DFT results

We ran GGA-PBEsol on tetragonal ScZrRuIn (P4mm) and found that its V/N is 19.0 Å³ per atom.
We ran r²SCAN on tetragonal ordered Ta0.5Nb0.5C (I41/amd) and found that its a is 4.473 angstrom, its lattice constant c is 8.944 angstrom, its ρ is 11.06 g/cc, its average nearest-neighbour interatomic distance is 2.222 angstrom and its minimum nearest-neighbour distance is 2.217 angstrom.
We ran HSE03 on the (100) face of orthorhombic Cu5Sn (Cmmm) (7.6 Å slab) and found that its density of states N(E) averaged over approximately EF ± 0.2 eV is 0.243 states/eV per atom.
We ran LAK on monoclinic RhSb3Se4S4 (C2/m) and found that its density of states N(E) averaged over approximately EF ± 0.4 eV is 0.364 states/eV per atom.
We ran r²SCAN on Te substituting for As in Al2PAs (P-4m2) (25% Te) and found that its a is 3.968 angstrom, its lattice constant c is 11.29 angstrom, its ⟨d⟩ from the doped site to its 4 NNs is 2.702 angstrom and its relative variation of the volume per atom is 2.680 %.
Experiment gives Cu2ZnGeS2Se2 (alloy, I-4) a band gap of 1.69 eV (film, external quantum efficiency edge). We ran HSE12s on orthorhombic Cu2ZnGeS2Se2 (Pmn21) and found that its theoretical energy gap is 1.72 eV.
We ran r²SCAN+D3(BJ)-ATM+SOC on a neutral missing Te atom (site 1 of 4) in monoclinic MgBeCd2Te4 (Cm) (48-atom supercell, referenced to the pure elements) (remark: doubtful: it includes the strain energy of another functional's geometry) and found that its ΔEf is 3.39 eV.
When cubic NbIrCuAl (F-43m) is calculated with GGA-PBEsol, the Voigt–Reuss–Hill shear modulus is 33.14 GPa, the VRH-averaged elastic modulus E is 94.56 GPa, the elastic stiffness constant C11 is 222.4 GPa, the elastic stiffness constant C12 is 211.2 GPa, the elastic stiffness constant C44 is 85.52 GPa and the Poisson's ratio (Voigt–Reuss–Hill average) is 0.427.